orthorhombic WIr5 (Cmmm, orthorhombic)
functional: optB86b-vdW
volume: 14.6 Å³/atom

cubic ZrFeRhGa (F-43m, cubic), at p = 9 GPa
functional: PET-OMAD-S (machine-learned potential)
volume: 13.7 Å³/atom

cubic MnFe2Si (Fm-3m, cubic), -0.75% uniaxial deformation along [001]
functional: PBEsol
volume: 10.5 Å³/atom
observed: unstrained MnFe2Si (Fm-3m): volume = 10.92 Å³/atom (diffraction)

tetragonal PtCu5 (P4/mmm, tetragonal)
functional: PET-MAD-S 1.6 (machine-learned potential)
volume: 12.2 Å³/atom

Ta4Pd (Fmmm)
functional: PET-OMAD-S (machine-learned potential)
volume: 17.0 Å³/atom

trigonal Li2TeBr6 (P-31m, trigonal)
functional: rVV10
volume: 27.6 Å³/atom

cubic MnGa (P213, cubic), at p = 15 GPa
functional: r²SCAN
volume: 12.9 Å³/atom

In2Al3N5 (R-3m), at 2.5 GPa
functional: r²SCAN
volume: 9.9 Å³/atom

trigonal GeSi5 (P3m1, trigonal), at p = 1.5 GPa
functional: r²SCAN
volume: 20.2 Å³/atom

orthorhombic TiS2 (Pbca, orthorhombic)
functional: PET-MAD-S 1.6 (machine-learned potential)
volume: 17.2 Å³/atom
observed: TiS2 (C2/m): volume = 39.12 Å³/atom (diffraction)

trigonal Cd3Hg3Se5Te (P3m1, trigonal)
functional: LDA
volume: 28.8 Å³/atom

anti-Ruddlesden–Popper Ca4Bi2O
functional: r²SCAN
volume: 26.6 Å³/atom

monoclinic Cd3ZnSe3Te (Cm, monoclinic)
functional: Stillinger-Weber (force field)
volume: 27.8 Å³/atom

3R-WS2 (R3m)
functional: PET-OMat-S+D3(BJ) (machine-learned potential)
volume: 17.6 Å³/atom
observed: volume = 17.74 Å³/atom (diffraction)

trigonal NaGaS2 (P-3m1, trigonal)
functional: PET-OMat-S (machine-learned potential)
volume: 19.1 Å³/atom

rhombohedral BaIn2P2 (R-3m, rhombohedral)
functional: r²SCAN
volume: 28.1 Å³/atom
observed: BaIn2P2 (P21/m): volume = 26.92 Å³/atom (90 K, diffraction)

monoclinic Hg6S3SeTe2 (C2/m, monoclinic)
functional: PET-OMat-S (machine-learned potential)
volume: 25.2 Å³/atom

rhombohedral CaCd2Zn2Se5 (R3m, rhombohedral)
functional: LDA
volume: 26.1 Å³/atom

tetragonal MgAg2GeS4 (I-4, tetragonal)
functional: PBEsol
volume: 21.8 Å³/atom

monoclinic Hg2Zn2STe3 (Pm, monoclinic), at p = 4 GPa
functional: HSE06
volume: 27.6 Å³/atom

orthorhombic S (Cmme, orthorhombic), at p = 2 GPa
functional: rVV10
volume: 22.3 Å³/atom
observed: S (Fddd) at ambient pressure: volume = 25.52 Å³/atom (diffraction)

HfPdCuIn (F-43m), +1.5% biaxial strain in the (110) plane
functional: r²SCAN
volume: 17.1 Å³/atom

trigonal Sc3Zn2Ga (P-3m1, trigonal)
functional: HSEsol+SOC
volume: 18.2 Å³/atom

MgZnSSe (P63mc), at 4 GPa
functional: PBEsol
volume: 21.3 Å³/atom

orthorhombic ordered FrBr0.75I0.25 (Cmmm, orthorhombic)
functional: PET-MAD-S 1.6 (machine-learned potential)
remark: doubtful: it relaxed to a cell whose proportions differ from the given one's by over 8%
volume: 53.3 Å³/atom

monoclinic ordered Hf0.5Zr0.5S2 (C2/m, monoclinic), -4.5% uniaxial deformation along [010]
functional: PET-MAD-S 1.6+D3(BJ) (machine-learned potential)
volume: 22.4 Å³/atom

chalcopyrite MgGeAs2, at p = 2 GPa
functional: PBEsol
volume: 23.8 Å³/atom

Cr2MoVN4 (P3m1), +1.6% biaxial strain in the (0001) plane
functional: r2SCAN+rVV10
volume: 8.8 Å³/atom

cubic NiAl (P213, cubic)
functional: PBEsol
volume: 12.0 Å³/atom
observed: NiAl (Pm-3m): volume = 11.96 Å³/atom (diffraction)

Mg4PtAgGe2 (P-6m2)
functional: HSE06
volume: 18.6 Å³/atom

tetragonal TaAg2Cu3 (P4mm, tetragonal), at p = 4 GPa
functional: EAM (force field)
remark: doubtful: it relaxed to a cell whose proportions differ from the given one's by over 8%
volume: 14.3 Å³/atom

tetragonal Ni2SnIn (P4/mmm, tetragonal)
functional: SCAN
volume: 15.1 Å³/atom